First-principles data

Q: What does DFT (PBEsol) give for rhombohedral ordered Hf0.2Ti0.8N [R-3m] (-1% isotropic strain within the (0001) plane)?
A: The calculated energy gap is 0.00 eV.

Q: What does AM05 give for monoclinic C2MgN4Pb [C2/m]?
A: The calculated energy gap is 0.97 eV.

Q: What does GLLB-SC give for a nanosheet of dibismuth tritelluride (uniaxial ε = +1% along the shortest lattice translation)?
A: The calculated energy gap is 1.78 eV.

Q: What does PBE0 give for orthorhombic Mg5SSe2Te2 [Imm2]?
A: The calculated energy gap is 3.49 eV.

As measured, Li2O (Fm-3m) has a band gap of 8.0 eV.
Q: What does HSE03 give for cubic dilithium oxide [Pn-3m]?
A: The calculated energy gap is 4.12 eV.

When RbBr (Fm-3m) is measured, the band gap is 7.2 eV (rock salt, mostly low-temperature values).
Q: What does GW (G0W0@PBEsol) give for rock-salt rubidium bromide [Fm-3m]?
A: The calculated energy gap is 6.82 eV.

Task: estimate the HSE06@PBE result for orthorhombic lead(II) zirconate [Pnma].
Answer: calculated energy gap 3.80 eV

In experiments on InGaS3 (P61), the band gap is 2.73 eV (imaging spectroscopic ellipsometry).
Task: estimate the GW (G0W0@PBE) result for InGaS3 [R32].
Answer: calculated energy gap 1.13 eV

In the lab, unstrained Ni2B (I4/mcm) shows a band gap of 0 eV (metallic, no gap).
Task: estimate the DFT (PBE) result for tetragonal dinickel boride [I4/mcm] (+1% isotropic strain within the (100) plane).
Answer: calculated energy gap 0.00 eV

Q: What does LDA (VWN) give for trigonal ordered Sc0.5In0.5N [P3m1]?
A: The calculated energy gap is 1.47 eV.

As measured, Na3Sb (hexagonal, Na3As type, P63/mmc) has a band gap of 1.1 eV (n-type).
Q: What does HSE06@PBE give for Na3As-type trisodium antimonide (+1.6% biaxial strain in (0001), no Poisson relaxation)?
A: The calculated energy gap is 0.96 eV.

Q: What does WC give for tetragonal KLiTe [P4/nmm] (+3% isotropic strain within the (001) plane)?
A: The calculated energy gap is 2.43 eV.

Measurements on AlGaO3 (alloy, R-3c) find a band gap of 6.45 eV (film, XPS energy-loss onset).
Task: estimate the HSE06@PBE result for β-AlGaO3.
Answer: calculated energy gap 4.76 eV

Task: estimate the RPBE result for trigonal AgAuBiCu [P3m1].
Answer: calculated energy gap 0.00 eV

Q: What does PW91 give for Bi2ScAlO6 [P4/mmm] (at 6 GPa)?
A: The calculated energy gap is 0.92 eV.

Q: What does r²SCAN+rVV10 give for hexagonal CORu2 [P-6m2]?
A: The calculated energy gap is 0.00 eV.

Q: What does DFT (PBE) give for orthorhombic B7ReY3 [Cmcm]?
A: The calculated energy gap is 0.00 eV.

Task: estimate the DFT-LDA result for trigonal ordered Al0.5In0.5As [P-3m1].
Answer: calculated energy gap 0.00 eV

Measurements on TlI (Cmcm) find a band gap of 2.79 eV.
Q: What does HSE06@PBE give for CsCl-type TlI [Pm-3m]?
A: The calculated energy gap is 2.13 eV.

Q: What does GW (G0W0@PBE) give for orthorhombic GeSc2Se2Te2 [Imm2] (remark: doubtful: the step to a band edge, which was taken from another method's bands, may not hold here)?
A: The calculated energy gap is 1.08 eV.

Task: estimate the hybrid DFT (HSE06) result for rhombohedral AlCdInO4 [R3m] (constrained to the InAlZnO4 lattice).
Answer: calculated energy gap 3.06 eV

Task: estimate the HSE06@PBE result for monoclinic BiGe2S5Sb [Cm] (uniaxial strain ∥ [001]: -1.5%, transverse dimensions constant).
Answer: calculated energy gap 0.59 eV

Q: What does PBEsol+U give for tetragonal HfO8Ti2Zr [P422]?
A: The calculated energy gap is 3.47 eV.

Q: What does PBE+D3(BJ) give for gamma-trigermanium tetranitride [Fd-3m] (+1.5% biaxial strain in (001), no Poisson relaxation)?
A: The calculated energy gap is 1.54 eV.

Q: What does DFT (PBE) give for orthorhombic N4Ru2TiZr [Cmmm] (at a pressure of 2 GPa)?
A: The calculated energy gap is 0.00 eV.

Task: estimate the r²SCAN+rVV10 result for CoPdNi2Ge4 [Pm] (-2.4% biaxial strain in the (001) plane).
Answer: calculated energy gap 0.00 eV

Task: estimate the WC result for FeCoCu [P3m1] (on the lattice of FeCoPt).
Answer: calculated energy gap 0.00 eV

Q: What does DFT (r2SCAN) give for trigonal Al2GaIn3N6 [P3m1] (+1% isotropic strain within the (10-10) plane)?
A: The calculated energy gap is 0.48 eV.

Task: estimate the DFT (PBEsol) result for a nanosheet of stannic selenide (under an in-plane biaxial strain of +2.4%).
Answer: calculated energy gap 0.81 eV

Q: What does DFT (PBEsol) give for monoclinic CdO8Sn2Zn3 [Pm] (uniaxial strain ε = -3.6% along [001])?
A: The calculated energy gap is 0.78 eV.

Task: estimate the GW (G0W0@PBE) result for Al2PSb [P3m1].
Answer: calculated energy gap 1.06 eV

Task: estimate the PBE+D3(BJ) result for trigonal ordered Cd0.5Zn0.5O [P3m1] (remark: doubtful: so small a gap may close between the k-points).
Answer: calculated energy gap 0.03 eV